Calculated properties

zinc(II) oxide, (0001) biaxial strain, ε = -3% / DFT (PBEsol) / a-axis lattice constant: 3.135 Å / c-axis lattice parameter: 5.371 Å / calculated density: 5.914 g cm⁻³ / average nearest-neighbor distance ⟨dNN⟩: 1.952 Å / smallest first-neighbour distance of oxygen: 1.952 Å / first-shell O bond distance (max.): 1.953 Å; vs measured: unstrained ZnO (P63mc): density = 5.61 g/cm³ (bulk); unstrained ZnO (wurtzite, P63mc): a = 3.249, c = 5.207 Å (298 K, natural zincite)
Mg2PbSn2S5 in I4/mmm / DFT (PBE) / heat of formation: -0.77 eV/atom
NbWO5 in I4mm, #107 / vdW-DF / volume: 19.0 Å3/atom
In2SbAs in P-4m2, at 2 GPa / PBE0 (remark: doubtful: the run may have ended in a false, metastable or unconverged electronic or spin state) / calculated E_gap: 0.00 eV; vs measured: InAs0.50Sb0.50 (alloy, zinc blende, F-43m): band gap = 0.11 eV (film, 5 K, magneto-infrared transmission)